Simulation summary

| Formula | Symmetry | Case | Method | Remark | Result | expt. |
|---|---|---|---|---|---|---|
| monoclinic AgMnO2 | C2/m | (100) plane strained biaxially by +2%, remaining dimensions unchanged | TPSS | not the ground state | total magnetic moment per atom 1.00 μB per atom | - |
| cubic Mg2HgPb | Fm-3m | - | BLYP | - | theoretical bandgap energy 0.00 eV | - |
| monoclinic Cs2CaCd2S4 | C2/m | uniaxially strained by +2.4% along [100], zero transverse strain | DFT-HSE06 | - | theoretical lowest direct band-gap energy E_dir 2.977 eV | - |
| Ga2SeS | R3m | +1% uniaxial strain along [1-100] | r2SCAN+D3(BJ) | - | theoretical bandgap energy 1.54 eV | - |
| tetragonal AgPF4 | P4/mmm | - | DFT-PBEsol | - | average volume per atom 12.3 Å³ per atom | - |
| rhombohedral Nb2Mo3 | R-3m | - | DFT-r2SCAN | - | average volume per atom 16.5 Å³ per atom | - |
| B2NP | P-4m2 | - | LDA (VWN) | - | orientationally averaged effective hole mass (harmonic average) 0.275 m0 | - |
| rhombohedral Rh4SbAs3Se4 | R3 | - | DFT-HSE06 | - | enthalpy of formation -0.78 eV/atom | - |
| hexagonal Mg3ZnO4 | P-6m2 | +2% uniaxial deformation along [11-20] | PET-OMAD-S (machine-learned potential) | - | mean κ_lat (T = 300 K) 24.70 W/(m K); lattice thermal conductivity κ⊥ (normal to c) at 300 K 20.97 W/(m K); κph ∥ c at 300 K 32.15 W/(m K); directionally averaged lattice thermal conductivity at 300 K without isotope scattering 25.65 W/(m K) | - |
| trigonal AgCaScF6 | P3 | - | vdW-DF2 | - | compression modulus 91 GPa | - |
| rhombohedral PtSSe | R-3m | shear strain of +3.6% between the [1-100] and [0001] directions | rVV10 | doubtful: the gap is so narrow that the bands may be crossed or inverted | theoretical bandgap energy 0.03 eV | - |
| tetragonal Ba3Ca2Bi2O2 | P-4m2 | at the lattice parameters of Sr3Ca2Bi2O2 | DFT-r2SCAN | - | average nearest-neighbor distance ⟨dNN⟩ 2.697 Å; average distance from the Ba site to its 2 nearest neighbors 2.504 Å | - |
| MgCd2C3N6 | C2/m | - | PET-OMAD-S (machine-learned potential) | - | average volume per atom 12.3 Å³ per atom | - |
| tetragonal K4IClBr2 | I-4 | (001) biaxial strain, ε = +2.25% | GW (G₀W₀@r2SCAN) | - | theoretical lowest direct band-gap energy E_dir 6.828 eV | - |
| Hf2PTe2 | C2/m | - | HISS | - | theoretical bandgap energy 0.00 eV | - |
| hexagonal Mo4AlSnC2 | P-6m2 | - | DFT-PBEsol | - | resistivity ρ at 300 K 38.3 μΩ-cm | - |
| cubic CaYCuAl | F-43m | - | DFT-PBEsol | without LO-TO splitting | top zone-centre optical mode 249 cm-1 | - |
| trigonal BaCaZn2Ge2 | P-3m1 | - | DFT-PBEsol | - | enthalpy of formation -0.54 eV/atom | - |
| φ-AgIn2 | I4/mcm | - | DFT-PBEsol | - | DOS near EF (about ±0.2 eV) 0.399 states/eV per atom; direction-averaged Drude plasma frequency 8.056 eV; unscreened plasma energy in the basal plane 8.164 eV; intraband plasma energy for polarisation parallel to the c axis 7.836 eV; direction-averaged ρλ 9.567 10⁻¹⁶ Ω m²; product of resistivity and electron mean free path in the ab plane 9.412 10⁻¹⁶ Ω m² | - |
| rhombohedral In3Al2N2P3 | R3m | uniaxially strained by +2.4% along [1-100], zero transverse strain | DFT-r2SCAN | - | energy relative to the unstrained structure 5.287 meV per atom; σ (uniaxial, tension positive) 3.683 GPa | - |
| Sc6Bi4SeS | C2/m | - | DFT (LDA) | - | average volume per atom 22.7 Å³ per atom | - |
| monoclinic Cd2Br3Cl3 | C2 | 1 GPa | DFT-r2SCAN | - | average volume per atom 29.2 Å³ per atom | - |
| BaSiF6 | Fm-3m | +4.5% biaxial strain in the (001) plane, other dimensions held | DFT-r2SCAN | - | min. optical phonon freq. at Γ (imag. as negative) 51.11 cm-1; average electronic part of the relative permittivity 1.695; isotropically averaged refractive index n(λ → ∞) 1.302; optical anisotropy Δn (ne − no) 0.009 | - |
| monoclinic GaAlP2 | C2/m | - | r2SCAN+D3(BJ) | doubtful | static εr 11.4 | - |
| monoclinic SrAgO2 | C2/m | - | SOGGA11-X | - | theoretical bandgap energy 3.31 eV | - |
| RaAuSeF | P4/nmm | on the lattice of RaAuSF | mBJ | - | theoretical lowest direct band-gap energy E_dir 1.165 eV | - |
| Zr4NiCo | I422 | - | DFT-HSE06 | - | theoretical bandgap energy 0.00 eV | - |
| PtCuAl2 | P-6m2 | - | DFT (LDA) | - | average volume per atom 13.9 Å³ per atom | - |
| Y3LuCo4 | Cm | at 7.5 GPa | r2SCAN+SOC | - | DOS near EF (about ±0.2 eV) 0.783 states/eV per atom | - |
| tetragonal Zr2Ga | I4/mcm | - | DFT-PBEsol | without LO-TO splitting | top zone-centre optical mode 236 cm-1 | - |
| tetragonal Ag2CdGeS4 | I-4 | (001) plane strained biaxially by +2.25%, remaining dimensions unchanged | LMBJ | - | theoretical lowest direct band-gap energy E_dir 1.952 eV | unstrained Ag2CdGeS4 (Pna21): band gap 2.32 eV (UV/vis/NIR diffuse reflectance) |
| tetragonal CsSr2SbO | P4/mmm | - | DFT-r2SCAN | - | enthalpy of formation -1.49 eV/atom | - |